Simulation summary

LaRhPb<sub>3</sub> (I4mm)
functional: WC
density of states within about 0.2 eV of the Fermi energy: 0.385 states/eV per atom

wurtzite InAs, biaxially strained by -1.5% in the (0001) plane
functional: PBE
ε<sub>zz</sub> (z normal to the (0001) plane): 0.795 %

CoNi3Si8 (Pmmm), -0.75% biaxial strain in the (001) plane
functional: r2SCAN
a-axis lattice constant: 3.762 Å
b-axis lattice constant: 5.275 Å
unit cell dimension c: 7.623 Å
density: 5.046 g cm⁻³
average nearest-neighbour interatomic distance: 2.294 Å
minimum distance from Ni to its nearest neighbors: 2.298 Å

t-Se
functional: PBEsol
remark: doubtful: it relaxed to a cell whose proportions differ from the given one's by over 8%
softest optical mode frequency at q = 0 (negative if unstable): 127.4 cm⁻¹

Cu6In3Al2GaO12 (P-31m), +1% biaxial strain in the (0001) plane
functional: PBE
V/N: 12.5 Å³/atom

LaYO<sub>3</sub> (P3m1), at 2.5 GPa
functional: PBEsol
static dielectric constant κ: 20.5
measured: LaYO3 (Pnma): static permittivity 29 (film, La2O3 and Y2O3 combined 1:1)

Ga<sub>2</sub>AlPSb<sub>2</sub> (Imm2)
functional: PET-OMat-S (machine-learned potential)
remark: without LO-TO splitting
ω<sub>max</sub>(Γ): 360 cm⁻¹

ZrPtS<sub>2</sub>Se<sub>2</sub> (C2/m), biaxially strained by -0.5% in the (100) plane
functional: LDA
V/N: 20.0 Å³/atom

Ta<sub>2</sub>W<sub>2</sub>S<sub>5</sub>Se<sub>3</sub> (Pm)
functional: PBE+D3(BJ)
density: 8.186 g cm⁻³
average nearest-neighbour interatomic distance: 2.455 Å
a-axis lattice constant: 5.688 Å
b-axis lattice constant: 3.278 Å
unit cell dimension c: 12.26 Å
angle β between the conventional lattice vectors a and c: 90.17 deg

CuSn<sub>3</sub>O<sub>4</sub>, 2D form, +1.5% in-plane uniaxial strain perpendicular to the shortest lattice vector
functional: PBEsol
remark: doubtful
workfunction: 4.88 eV

Mo4S7Se (P3m1)
functional: SevenNet-l3i5+D3(BJ) (machine-learned potential)
polycrystalline shear modulus in the Voigt-Reuss-Hill approximation: 25.79 GPa
aggregate Young's modulus Y (VRH): 67.79 GPa
second-order elastic constant C<sub>11</sub>: 189.2 GPa
second-order elastic constant C<sub>12</sub>: 82.46 GPa
second-order elastic constant C<sub>13</sub>: 15.90 GPa
second-order elastic constant C<sub>33</sub>: 59.39 GPa

Ba<sub>2</sub>SnGeS<sub>4</sub>, 2D form
functional: PBE
remark: doubtful
ionization potential: 2.72 eV

PtPdGe2 (Pmc21)
functional: rSCAN
V/N: 16.3 Å³/atom

NaPF<sub>6</sub> (Fm-3m)
functional: PBEsol
density: 2.287 g cm⁻³
average nearest-neighbour interatomic distance: 1.712 Å
a-axis lattice constant: 7.872 Å
avg. NN distance at the P site (6 neighbors): 1.627 Å
measured: density 2.369 g/cm³ (298 K), a = 7.61 Å (cubic)

SnO (Pmn2<sub>1</sub>)
functional: PBE
computed band gap: 1.37 eV
measured: SnO (P4/nmm): band gap 0.7 eV (indirect, optical absorption)

MnCoPdNi (Pmm2), -1% biaxial strain in the (010) plane
functional: PBEsol
density of states within about 0.2 eV of the Fermi energy: 0.887 states/eV per atom
average Fermi velocity: 2.609 10⁵ m/s
spin polarization near E<sub>F</sub>: -34.02 %
largest local spin magnetic moment μ<sub>spin</sub>: 3.291 Bohr magnetons
strain energy per atom: 1.821 meV atom⁻¹
avg. in-plane stress (+ = tension): -2.396 GPa

CuZnAlSb<sub>2</sub> (Pmmm)
functional: PBE
a-axis lattice constant: 3.076 Å
b-axis lattice constant: 4.069 Å
unit cell dimension c: 8.750 Å
density: 6.056 g cm⁻³
average nearest-neighbour interatomic distance: 2.708 Å

SnSe2, sheet
functional: LDA
CBM depth below vacuum: 5.47 eV

InGaTe<sub>2</sub> (I4/mcm)
functional: PBEsol
a-axis lattice constant: 8.235 Å
unit cell dimension c: 6.696 Å
density: 6.432 g cm⁻³
average nearest-neighbour interatomic distance: 2.832 Å

CdSn<sub>2</sub>Se<sub>2</sub>Te (C2), C2 ordering, 50% unlike pairs
functional: PET-OMat-S (machine-learned potential)
highest Γ-point phonon frequency of the simulation cell: 135.1 cm⁻¹
configurational energy (Imm2 ordering taken as zero): -1.800 meV atom⁻¹

BaNbS<sub>3</sub> (P6<sub>3</sub>/mmc)
functional: r2SCAN
computed band gap: 0.00 eV

CsLuTi<sub>2</sub>O<sub>6</sub> (Amm2), at 1.5 GPa
functional: r2SCAN
V/N: 12.5 Å³/atom

C15 NbCo<sub>2</sub> (Fd-3m)
functional: PBE
density: 9.234 g cm⁻³
average nearest-neighbour interatomic distance: 2.512 Å
a-axis lattice constant: 6.718 Å
avg. NN distance at the Nb site (16 neighbors): 2.816 Å
measured: a = 6.774 Å (diffraction)

Hg<sub>7</sub>ZnSe<sub>3</sub>Te<sub>5</sub> (R3m), +2.25% biaxial (0001) strain at constant perpendicular cell length
functional: PBEsol
average nearest-neighbour interatomic distance: 2.736 Å
minimum distance from Zn to its nearest neighbors: 2.656 Å
first-shell Zn bond distance (max.): 2.747 Å